Simulation summary

Q: What does GGA-PBEsol give for AlAs3In2 in P3m1?
A: The volume is 26.3 Å^3/atom.

Q: What does PBE+D3 give for Al3PAs2 in P3m1?
A: The volume is 22.3 Å^3/atom.

Q: What does GGA-PBE give for KNbO3 in Pm-3m?
A: The volume is 13.0 Å^3/atom.
When KNbO3 (P4mm) is measured, the volume is 12.98 Å³/atom (diffraction).

Task: estimate the CHGNet 0.3.0 (machine-learned potential) result for Fe2GeO4 in Fd-3m (-0.8% uniaxial strain along [111]).
Answer: volume 11.0 Å^3/atom
Experimentally, unstrained Fe2GeO4 (Fd-3m) has a volume of 10.63 Å³/atom (diffraction).

Task: estimate the EAM (force field) result for omega-Ta.
Answer: volume 17.4 Å^3/atom
In the lab, Ta (P-421m) shows a volume of 18.34 Å³/atom (diffraction).

Task: estimate the EAM (force field) result for Al3CoNi2 in P4/mmm (+2% biaxial strain in the (001) plane).
Answer: volume 11.7 Å^3/atom

Task: estimate the LDA+U result for N4O4Ta3V in Cm.
Answer: volume 12.6 Å^3/atom

Task: estimate the r²SCAN result for ScBa2Cu3O7 in Pmmm (at 2 GPa).
Answer: volume 12.6 Å^3/atom

Task: estimate the MACE-MPA-0 (machine-learned potential) result for Cd2HfO6Sn in P4/m.
Answer: volume 12.9 Å^3/atom

Task: estimate the r²SCAN result for B-Ta2O5 in C2/c (at 4 GPa).
Answer: volume 11.7 Å^3/atom
In the lab, Ta2O5 (Pmmm) at ambient pressure shows a volume of 12.73 Å³/atom (diffraction).

Task: estimate the MACE-MPA-0 (machine-learned potential) result for tr3-CaSi2.
Answer: volume 22.0 Å^3/atom
Experimentally, CaSi2 (P-3m1) has a volume of 22.25 Å³/atom (diffraction).

Task: estimate the GGA-PBEsol result for AlGaO6Sc2 in Cm (-0.75% uniaxial strain along [100]).
Answer: volume 10.9 Å^3/atom

Task: estimate the GGA-PBEsol result for MgS4Sc2 in Fd-3m.
Answer: volume 21.2 Å^3/atom
In the lab, it shows a volume of 21.43 Å³/atom (diffraction).

Task: estimate the GGA-PBEsol result for AlAs2Ga in P-4m2 (-3% biaxial strain in the (001) plane).
Answer: volume 22.1 Å^3/atom

Task: estimate the LAK result for ilmenite-type KO3Sb.
Answer: volume 15.4 Å^3/atom
When it is measured, the volume is 15.11 Å³/atom (diffraction).

Q: What does GGA-PBEsol give for CdHg4Te5 in I-4m2?
A: The volume is 35.3 Å^3/atom.

Task: estimate the MACE-MPA-0 (machine-learned potential) result for rock-salt AlAs in Fm-3m.
Answer: volume 18.4 Å^3/atom
In experiments on AlAs (F-43m), the volume is 22.67 Å³/atom (diffraction).

Task: estimate the GGA-PBEsol result for GePd4Si3 in Cmc2_1.
Answer: volume 14.9 Å^3/atom

Task: estimate the GGA-PBEsol result for Ba2O6SnTi in Fm-3m (-3% uniaxial strain along [110]).
Answer: volume 13.2 Å^3/atom

Task: estimate the GGA-PBEsol result for NiAs-type MoN in P6_3/mmc.
Answer: volume 9.8 Å^3/atom
Experiment gives MoN (P63mc) a volume of 10.01 Å³/atom (diffraction).

Q: What does non-SCC DFTB (tight binding) give for beta-tridymite O2Si (+1.6% biaxial strain in the (10-10) plane)?
A: The volume is 16.5 Å^3/atom.
In experiments on unstrained O2Si (P63/mmc), the volume is 15.23 Å³/atom (diffraction).

Task: estimate the GGA-PBE result for K6NbSe16Ta in C2 (+1% biaxial strain in the (001) plane).
Answer: volume 32.0 Å^3/atom

Task: estimate the MACE-MPA-0+D3(BJ) (machine-learned potential) result for Cd2Hg2S2TeSe in Pm.
Answer: volume 28.9 Å^3/atom

Q: What does PET-MAD-S 1.6 (machine-learned potential) give for zinc-blende FeN?
A: The volume is 9.2 Å^3/atom.
Measurements on it find a volume of 9.99 Å³/atom (diffraction).

Q: What does r²SCAN give for Os in P63/mmc (at 5 GPa)?
A: The volume is 13.9 Å^3/atom.
Experiment gives Os (P63/mmc) at ambient pressure a volume of 13.99 Å³/atom (diffraction).

Task: estimate the GGA-PBE result for tetragonal WSi2 in I4/mmm (-0.75% uniaxial strain along [100]).
Answer: volume 13.6 Å^3/atom
Experiment gives unstrained WSi2 (I4/mmm) a volume of 13.48 Å³/atom (diffraction).

Q: What does GFN1-xTB (tight binding) give for Ge5Si11 in Pm (-0.5% biaxial strain in the (001) plane)?
A: The volume is 22.5 Å^3/atom.

Q: What does EAM (force field) give for CoAg in P-6m2?
A: The volume is 14.3 Å^3/atom.

Task: estimate the revTPSS result for tetragonal PbTiO3 in P4mm (+1.6% biaxial strain in the (001) plane).
Answer: volume 12.6 Å^3/atom
Experimentally, unstrained PbTiO3 (P4mm) has a volume of 12.67 Å³/atom (158 K, diffraction).

Task: estimate the GGA-PBE result for AsGa3P2 in I-4m2.
Answer: volume 21.7 Å^3/atom

Task: estimate the r2SCAN+D3(BJ) result for Mo4S3Se5 in Cm (+0.5% uniaxial strain along [010]).
Answer: volume 19.6 Å^3/atom

Task: estimate the MACE-MPA-0 (machine-learned potential) result for O6Pb2SbSc in P4/mmm (+3.6% biaxial strain in the (100) plane).
Answer: volume 14.5 Å^3/atom